[GFN1-xTB (tight binding)] SnSi3C4 [P3m1]: second-order elastic constant C33 = 416.5 GPa, second-order elastic constant C44 = 87.95 GPa
[LDA] InAs [P63mc], on the lattice of InP: second-order elastic constant C33 = 156.1 GPa, second-order elastic constant C44 = 20.14 GPa, polycrystalline Poisson's ratio ν (Hill average) = 0.382, polycrystalline P-wave velocity = 4.477 km/s, speed of sound (shear waves, polycrystal) = 1.955 km/s, elastic Debye temperature θ_D = 225.4 K [observed: unstrained InAs (F-43m): Poisson's ratio = 0.282 (isotropic average of measured elastic constants), longitudinal speed of sound = 4.2 km/s, transverse speed of sound = 2.35 km/s, Debye temperature = 262 K]
[r2SCAN] TiZrC2 [P4/mmm], using the TiTaC2 cell parameters: second-order elastic constant C33 = 713.1 GPa, second-order elastic constant C44 = 189.4 GPa, polycrystalline Poisson's ratio ν (Hill average) = 0.236, polycrystalline P-wave velocity = 9.943 km/s, speed of sound (shear waves, polycrystal) = 5.842 km/s, elastic Debye temperature θ_D = 876.2 K
[PBEsol] TlBiS2 [P63/mmc], on the lattice of TlInS2: second-order elastic constant C33 = 110.5 GPa, second-order elastic constant C44 = 43.41 GPa, polycrystalline Poisson's ratio ν (Hill average) = 0.341, polycrystalline P-wave velocity = 3.519 km/s, speed of sound (shear waves, polycrystal) = 1.728 km/s, elastic Debye temperature θ_D = 202.2 K
[LDA] CdSnO2 [I4mm]: second-order elastic constant C33 = 178.4 GPa, second-order elastic constant C44 = 22.66 GPa, polycrystalline Poisson's ratio ν (Hill average) = 0.383
[LDA] Hf2SnSiO8 [I-4m2]: second-order elastic constant C33 = 473.1 GPa, second-order elastic constant C44 = 55.68 GPa, polycrystalline Poisson's ratio ν (Hill average) = 0.357, polycrystalline P-wave velocity = 6.532 km/s, speed of sound (shear waves, polycrystal) = 3.079 km/s, elastic Debye temperature θ_D = 455.9 K
[PBEsol] Ga2AlSb3 [P3m1]: second-order elastic constant C33 = 104.3 GPa, second-order elastic constant C44 = 26.60 GPa
[PBE] barium titanium oxide [P4mm], using the PbTiO3 cell parameters: second-order elastic constant C33 = 41.06 GPa, second-order elastic constant C44 = 58.94 GPa, polycrystalline Poisson's ratio ν (Hill average) = 0.292, polycrystalline P-wave velocity = 4.508 km/s, speed of sound (shear waves, polycrystal) = 2.443 km/s, elastic Debye temperature θ_D = 336.4 K [observed: unstrained BaTiO3 (P4mm): longitudinal speed of sound = 5.3 km/s (piezoelectric transducer material), transverse speed of sound = 3160 m/s, or 3.16 km/s (298 K, poled ceramic, constant D (piezoelectrically stiffened)); unstrained BaTiO3 (tetragonal, P4mm): C33 = 164.86 GPa (single crystal, 298 K), C44 = 54.3 GPa (single crystal, constant electric field (E = 0)), Poisson's ratio = 0.332 (polycrystal, 293 K)]
[PBEsol] Cs4ZrGeCl12 [R-3m]: second-order elastic constant C33 = 20.43 GPa, second-order elastic constant C44 = 5.38 GPa, polycrystalline Poisson's ratio ν (Hill average) = 0.273, polycrystalline P-wave velocity = 2.364 km/s, speed of sound (shear waves, polycrystal) = 1.320 km/s, elastic Debye temperature θ_D = 140.4 K
[PBEsol] Li2TiWO6 [P4/m]: second-order elastic constant C33 = 495.1 GPa, second-order elastic constant C44 = 75.93 GPa
[PBE+D3(BJ)] HfSSe [P3m1]: second-order elastic constant C33 = 44.76 GPa, second-order elastic constant C44 = 12.99 GPa
[optB88-vdW] indium monosulfide [R3m]: second-order elastic constant C33 = 36.67 GPa, second-order elastic constant C44 = 11.23 GPa, polycrystalline Poisson's ratio ν (Hill average) = 0.269
[r2SCAN] SnSi5 [P3m1]: second-order elastic constant C33 = 182.0 GPa, second-order elastic constant C44 = 50.74 GPa, polycrystalline Poisson's ratio ν (Hill average) = 0.221, empirically predicted hardness H_V = 8.581 GPa, polycrystalline P-wave velocity = 7.024 km/s, speed of sound (shear waves, polycrystal) = 4.205 km/s
[PBEsol] trigonal Se [P3221]: second-order elastic constant C33 = 104.1 GPa, second-order elastic constant C44 = 39.23 GPa, polycrystalline Poisson's ratio ν (Hill average) = 0.222, polycrystalline P-wave velocity = 3.201 km/s, speed of sound (shear waves, polycrystal) = 1.915 km/s, elastic Debye temperature θ_D = 218.8 K [observed: C33 = 74.1 GPa, C44 = 18.3 GPa (at room temperature, on a single crystal), Poisson's ratio = 0.27 (trigonal, isotropic value calculated from elastic data), longitudinal speed of sound = 3350 m/s (293 K), Debye temperature = 152 K (calorimetric, limit T to 0 K); Se (amorphous): transverse speed of sound = 0.96 km/s (290 K)]
[r2SCAN+D3(BJ)] wurtzite indium(III) phosphide [P63mc]: second-order elastic constant C33 = 140.7 GPa, second-order elastic constant C44 = 28.33 GPa, polycrystalline Poisson's ratio ν (Hill average) = 0.293, empirically predicted hardness H_V = 5.169 GPa, polycrystalline P-wave velocity = 4.947 km/s, speed of sound (shear waves, polycrystal) = 2.675 km/s [observed: InP (F-43m): microindentation hardness = 4.1 GPa, longitudinal speed of sound = 5.16 km/s, transverse speed of sound = 3.1 km/s; InP (zincblende, F-43m): Poisson's ratio = 0.369 (300 K, stress and strain within {111} plane; derived from measured elastic constants, ultrasonic wave velocity)]
[PBEsol] ZrMoN2 [P-3m1]: second-order elastic constant C33 = 713.7 GPa, second-order elastic constant C44 = 234.5 GPa, polycrystalline Poisson's ratio ν (Hill average) = 0.238, polycrystalline P-wave velocity = 8.246 km/s, speed of sound (shear waves, polycrystal) = 4.834 km/s, elastic Debye temperature θ_D = 721.0 K
[PBE] LiRh2Si2 [P4/mbm]: second-order elastic constant C33 = 373.7 GPa, second-order elastic constant C44 = 59.99 GPa, polycrystalline Poisson's ratio ν (Hill average) = 0.318, polycrystalline P-wave velocity = 6.272 km/s, speed of sound (shear waves, polycrystal) = 3.243 km/s, elastic Debye temperature θ_D = 452.4 K
[PBE] GaAlP2 [P3m1]: second-order elastic constant C33 = 172.2 GPa, second-order elastic constant C44 = 39.17 GPa
[PBEsol] wurtzite aluminum antimonide: second-order elastic constant C33 = 110.9 GPa, second-order elastic constant C44 = 22.81 GPa
[PBE] Sr2ZrNbO6 [P4/mmm]: second-order elastic constant C33 = 317.6 GPa, second-order elastic constant C44 = 62.66 GPa
[PBEsol] TaS4 [P4/mcc]: second-order elastic constant C33 = 181.3 GPa, second-order elastic constant C44 = 43.20 GPa, polycrystalline Poisson's ratio ν (Hill average) = 0.203, polycrystalline P-wave velocity = 5.158 km/s, speed of sound (shear waves, polycrystal) = 3.150 km/s, elastic Debye temperature θ_D = 393.8 K
[LDA] anti-Ruddlesden–Popper Ca4Bi2O: second-order elastic constant C33 = 95.73 GPa, second-order elastic constant C44 = 28.27 GPa, polycrystalline Poisson's ratio ν (Hill average) = 0.224, polycrystalline P-wave velocity = 4.208 km/s, speed of sound (shear waves, polycrystal) = 2.510 km/s, elastic Debye temperature θ_D = 283.4 K
[r2SCAN] CdZnTe2 [P3m1]: second-order elastic constant C33 = 87.92 GPa, second-order elastic constant C44 = 15.35 GPa, polycrystalline Poisson's ratio ν (Hill average) = 0.317, polycrystalline P-wave velocity = 3.463 km/s, speed of sound (shear waves, polycrystal) = 1.792 km/s, elastic Debye temperature θ_D = 188.9 K
[PBEsol] beta-ThNi2P2: second-order elastic constant C33 = 277.8 GPa, second-order elastic constant C44 = 102.5 GPa, polycrystalline Poisson's ratio ν (Hill average) = 0.305, polycrystalline P-wave velocity = 5.544 km/s, speed of sound (shear waves, polycrystal) = 2.938 km/s, elastic Debye temperature θ_D = 398.9 K
[LDA] MgBeO2 [P3m1]: second-order elastic constant C33 = 307.2 GPa, second-order elastic constant C44 = 45.02 GPa, polycrystalline Poisson's ratio ν (Hill average) = 0.343, polycrystalline P-wave velocity = 8.818 km/s, speed of sound (shear waves, polycrystal) = 4.314 km/s, elastic Debye temperature θ_D = 687.9 K
[PBE] InGaO3 [R-3]: second-order elastic constant C33 = 255.9 GPa, second-order elastic constant C44 = 60.74 GPa, polycrystalline Poisson's ratio ν (Hill average) = 0.324, polycrystalline P-wave velocity = 6.280 km/s, speed of sound (shear waves, polycrystal) = 3.208 km/s, elastic Debye temperature θ_D = 472.9 K
[LDA] InGaAlAs3 [P3m1]: second-order elastic constant C33 = 137.6 GPa, second-order elastic constant C44 = 33.01 GPa, polycrystalline Poisson's ratio ν (Hill average) = 0.267, empirically predicted hardness H_V = 5.664 GPa, polycrystalline P-wave velocity = 4.843 km/s, speed of sound (shear waves, polycrystal) = 2.730 km/s
[PBEsol] CdZnSSe [P3m1]: second-order elastic constant C33 = 112.9 GPa, second-order elastic constant C44 = 17.83 GPa, polycrystalline Poisson's ratio ν (Hill average) = 0.347, polycrystalline P-wave velocity = 4.237 km/s, speed of sound (shear waves, polycrystal) = 2.052 km/s, elastic Debye temperature θ_D = 239.4 K
[r2SCAN] Zr2CIn MAX phase: second-order elastic constant C33 = 232.9 GPa, second-order elastic constant C44 = 80.58 GPa, polycrystalline Poisson's ratio ν (Hill average) = 0.213, polycrystalline P-wave velocity = 5.941 km/s, speed of sound (shear waves, polycrystal) = 3.588 km/s, elastic Debye temperature θ_D = 447.3 K
[PBEsol] ScCu2GaO4 [P-3m1]: second-order elastic constant C33 = 440.6 GPa, second-order elastic constant C44 = 22.90 GPa, polycrystalline Poisson's ratio ν (Hill average) = 0.353, polycrystalline P-wave velocity = 6.404 km/s, speed of sound (shear waves, polycrystal) = 3.053 km/s, elastic Debye temperature θ_D = 449.1 K
[r2SCAN] BaSrGe2O6 [P4/mmm]: second-order elastic constant C33 = 299.9 GPa, second-order elastic constant C44 = 162.6 GPa
[LDA] stishovite (silicon dioxide): second-order elastic constant C33 = 742.1 GPa, second-order elastic constant C44 = 251.9 GPa, polycrystalline Poisson's ratio ν (Hill average) = 0.215, polycrystalline P-wave velocity = 11.86 km/s, speed of sound (shear waves, polycrystal) = 7.142 km/s, elastic Debye temperature θ_D = 1190 K [observed: C33 = 776 GPa (stishovite (rutile structure), 298 K), C44 = 252 GPa (stishovite (rutile structure), 298 K), Poisson's ratio = 0.204 (ultrasonic sound velocities), longitudinal speed of sound = 11.9 km/s (stishovite), transverse speed of sound = 7.174 km/s (polycrystal, ultrasonic), Debye temperature = 1217 K (stishovite, 298 K, from elastic constants, from room-temperature elastic moduli)]